GaYP<sub>2</sub> [P3m1, No. 156]
functional: DFT-PBE
theoretical density: 3.502 g cm⁻³
mean NN distance: 2.481 angstrom
a-axis length: 4.142 angstrom
cell length c: 7.038 angstrom
avg. NN distance at the P site (4 neighbors): 2.576 angstrom

Sn<sub>3</sub>GeSe<sub>4</sub> [I4/mmm, No. 139]
functional: DFT-r2SCAN
theoretical density: 5.944 g cm⁻³
mean NN distance: 2.905 angstrom
a-axis length: 5.933 angstrom
cell length c: 23.64 angstrom

CuZnO2 [P-4m2]
functional: DFT-PBE
theoretical density: 5.550 g cm⁻³
mean NN distance: 1.985 angstrom
a-axis length: 3.197 angstrom
cell length c: 4.712 angstrom
avg. NN distance at the Cu site (4 neighbors): 1.987 angstrom

CdZn3O4 [P1], P1 order with 42% unlike pairs
functional: DFT-PBEsol
theoretical density: 6.009 g cm⁻³
mean NN distance: 1.996 angstrom
a-axis length: 3.309 angstrom
b: 5.767 angstrom
cell length c: 6.318 angstrom

RuNi3GeSi3 [Pm]
functional: DFT-PBE
theoretical density: 6.947 g cm⁻³
mean NN distance: 2.343 angstrom
a-axis length: 5.482 angstrom
b: 3.109 angstrom
cell length c: 6.088 angstrom
angle between the a and c axes of the conventional cell: 90.12 degrees

ZnHgTe<sub>2</sub> [P-4m2, No. 115]
functional: DFT-PBEsol
theoretical density: 6.940 g cm⁻³
mean NN distance: 2.688 angstrom
a-axis length: 4.439 angstrom
cell length c: 6.330 angstrom
avg. NN distance at the Zn site (4 neighbors): 2.648 angstrom

AgAl [P4/mmm, No. 123]
functional: DFT-PBEsol
theoretical density: 6.941 g cm⁻³
mean NN distance: 2.818 angstrom
a-axis length: 2.874 angstrom
cell length c: 3.906 angstrom
avg. NN distance at the Al site (12 neighbors): 2.837 angstrom

Ge2InGaTe5 [P3m1]
functional: rev-vdW-DF2
theoretical density: 6.323 g cm⁻³
mean NN distance: 2.889 angstrom
a-axis length: 4.201 angstrom
cell length c: 16.63 angstrom
avg. NN distance at the In site (6 neighbors): 3.018 angstrom

La<sub>2</sub>MoSbS<sub>2</sub> [P-4m2, No. 115]
functional: DFT-PBE
theoretical density: 6.222 g cm⁻³
mean NN distance: 2.870 angstrom
a-axis length: 3.981 angstrom
cell length c: 9.423 angstrom
avg. NN distance at the S site (4 neighbors): 2.897 angstrom

ZrNbC<sub>2</sub> [R-3m, No. 166]
functional: DFT-PBEsol
theoretical density: 7.326 g cm⁻³
mean NN distance: 2.259 angstrom
a-axis length: 3.214 angstrom
cell length c: 15.82 angstrom
avg. NN distance at the Zr site (6 neighbors): 2.313 angstrom

TiWO<sub>5</sub> [Pmma, No. 51]
functional: DFT-PBE
theoretical density: 6.115 g cm⁻³
mean NN distance: 1.880 angstrom
a-axis length: 7.379 angstrom
b: 3.781 angstrom
cell length c: 6.066 angstrom
avg. NN distance at the Ti site (6 neighbors): 1.982 angstrom

LiPb [Fd-3m, No. 227]
functional: DFT-PBE
theoretical density: 6.904 g cm⁻³
mean NN distance: 3.222 angstrom
a-axis length: 7.441 angstrom
avg. NN distance at the Pb site (8 neighbors): 3.222 angstrom

MgCu2-type BaPd<sub>2</sub>
functional: DFT-PBEsol
theoretical density: 9.437 g cm⁻³
mean NN distance: 2.954 angstrom
a-axis length: 7.899 angstrom
avg. NN distance at the Ba site (16 neighbors): 3.311 angstrom
measured: a = 7.953 Å (C15 Cu2Mg type)

Hf<sub>2</sub>GeSiO<sub>8</sub> [Pmmm, No. 47]
functional: DFT-PBEsol
theoretical density: 7.583 g cm⁻³
mean NN distance: 1.916 angstrom
a-axis length: 3.005 angstrom
b: 6.469 angstrom
cell length c: 6.599 angstrom
avg. NN distance at the Hf site (6 neighbors): 2.027 angstrom

Ba<sub>2</sub>PrSbO<sub>6</sub> [Fm-3m, No. 225], (110) plane strained biaxially by +2.4%
functional: DFT-PBEsol
theoretical density: 6.551 g cm⁻³
mean NN distance: 2.238 angstrom
shortest Sb nearest-neighbour distance: 2.018 angstrom
maximum distance from Sb to its first-shell neighbors: 2.051 angstrom
out-of-plane strain normal to (110): -2.039 %
measured: unstrained Ba2PrSbO6 (Fm-3m): density = 6.676 g/cm³

HfZr<sub>2</sub>NbO<sub>8</sub> [C222, No. 21]
functional: DFT-PBEsol
theoretical density: 5.840 g cm⁻³
mean NN distance: 2.044 angstrom
a-axis length: 5.648 angstrom
b: 10.38 angstrom
cell length c: 5.641 angstrom
avg. NN distance at the Nb site (6 neighbors): 2.034 angstrom

NaCl-type ScP
functional: DFT-PBEsol
theoretical density: 3.483 g cm⁻³
mean NN distance: 2.626 angstrom
a-axis length: 5.251 angstrom
avg. NN distance at the P site (6 neighbors): 2.626 angstrom
measured: density = 3.28 g/cm³ (X-ray), a = 5.312 Å (NaCl type)

monoclinic HfO<sub>2</sub> [P2<sub>1</sub>/c, No. 14]
functional: DFT-PBE
theoretical density: 9.863 g cm⁻³
a-axis length: 5.164 angstrom
b: 5.208 angstrom
cell length c: 5.347 angstrom
angle between the a and c axes of the conventional cell: 99.65 degrees
avg. NN distance at the Hf site (7 neighbors): 2.162 angstrom
measured: density = 10.108 g/cm³ (monoclinic, baddeleyite type, 298 K, X-ray density), a = 5.117, b = 5.175, c = 5.291 Å (on the paper's own axes)

Cr3CoAs4 [P2/m]
functional: DFT-PBEsol
theoretical density: 7.229 g cm⁻³
mean NN distance: 2.428 angstrom
a-axis length: 5.378 angstrom
b: 3.562 angstrom
cell length c: 6.171 angstrom
angle between the a and c axes of the conventional cell: 90.08 degrees

HgGeN<sub>2</sub> [P-6m2, No. 187]
functional: PBE+D3(BJ)
theoretical density: 7.708 g cm⁻³
mean NN distance: 2.028 angstrom
a-axis length: 3.513 angstrom
cell length c: 6.071 angstrom
avg. NN distance at the Ge site (3 neighbors): 2.028 angstrom

AlGa<sub>2</sub>N<sub>3</sub> [Cc, No. 9]
functional: DFT-r2SCAN
theoretical density: 5.205 g cm⁻³
mean NN distance: 1.907 angstrom
a-axis length: 5.462 angstrom
b: 9.460 angstrom
cell length c: 5.461 angstrom
angle between the a and c axes of the conventional cell: 109.5 degrees

Sn<sub>7</sub>S<sub>2</sub>Se<sub>5</sub> [R-3m, No. 166]
functional: DFT-PBE
theoretical density: 5.673 g cm⁻³
mean NN distance: 2.988 angstrom
a-axis length: 4.243 angstrom
cell length c: 72.67 angstrom
avg. NN distance at the Sn site (6 neighbors): 2.999 angstrom

MgLu<sub>2</sub>O<sub>4</sub> [I4/mmm, No. 139]
functional: DFT-r2SCAN
theoretical density: 9.054 g cm⁻³
mean NN distance: 2.003 angstrom
a-axis length: 3.730 angstrom
cell length c: 11.56 angstrom
avg. NN distance at the Lu site (9 neighbors): 2.513 angstrom

Cd<sub>4</sub>SeS<sub>3</sub> [P4/mmm, No. 123]
functional: rev-vdW-DF2
theoretical density: 6.143 g cm⁻³
mean NN distance: 2.720 angstrom
a-axis length: 3.910 angstrom
cell length c: 11.05 angstrom
avg. NN distance at the Cd site (3 neighbors): 2.745 angstrom

CuSnO<sub>2</sub> [P4mm, No. 99]
functional: PBE+D3(BJ)
theoretical density: 5.895 g cm⁻³
mean NN distance: 2.034 angstrom
a-axis length: 3.858 angstrom
cell length c: 4.055 angstrom
avg. NN distance at the Cu site (4 neighbors): 1.959 angstrom

TaTiNb<sub>2</sub>Cu<sub>4</sub> [P4mm, No. 99], under 16 GPa pressure
functional: DFT-r2SCAN
theoretical density: 10.22 g cm⁻³
mean NN distance: 2.539 angstrom
shortest Cu nearest-neighbour distance: 2.404 angstrom
maximum distance from Cu to its first-shell neighbors: 2.716 angstrom
volume change: -8.527 %

MgAl [Fd-3m, No. 227]
functional: DFT-PBEsol
theoretical density: 2.236 g cm⁻³
mean NN distance: 2.914 angstrom
a-axis length: 6.730 angstrom
avg. NN distance at the Mg site (8 neighbors): 2.914 angstrom

InGaTe<sub>2</sub> [P6<sub>3</sub>mc, No. 186]
functional: PBE+D3(BJ)
theoretical density: 5.603 g cm⁻³
mean NN distance: 2.695 angstrom
a-axis length: 4.187 angstrom
cell length c: 17.17 angstrom
avg. NN distance at the Te site (3 neighbors): 2.773 angstrom

PtFe<sub>3</sub>SiS<sub>2</sub> [R-3m, No. 166]
functional: DFT-PBEsol
theoretical density: 7.951 g cm⁻³
mean NN distance: 2.299 angstrom
a-axis length: 4.853 angstrom
cell length c: 13.97 angstrom
avg. NN distance at the Fe site (2 neighbors): 2.190 angstrom

Sr3Hf2SnO9 [P4/mmm]
functional: DFT-PBEsol
theoretical density: 7.165 g cm⁻³
mean NN distance: 2.206 angstrom
a-axis length: 4.092 angstrom
cell length c: 12.21 angstrom
avg. NN distance at the Hf site (6 neighbors): 2.045 angstrom

ZrSi<sub>2</sub>O [Cmmm, No. 65]
functional: DFT-PBEsol
theoretical density: 4.657 g cm⁻³
mean NN distance: 2.240 angstrom
a-axis length: 5.180 angstrom
b: 6.657 angstrom
cell length c: 6.758 angstrom
avg. NN distance at the Si site (7 neighbors): 2.588 angstrom

NaCsTe [P4/nmm, No. 129]
functional: DFT-PBE
theoretical density: 3.420 g cm⁻³
mean NN distance: 3.237 angstrom
a-axis length: 5.449 angstrom
cell length c: 9.273 angstrom
avg. NN distance at the Cs site (4 neighbors): 3.734 angstrom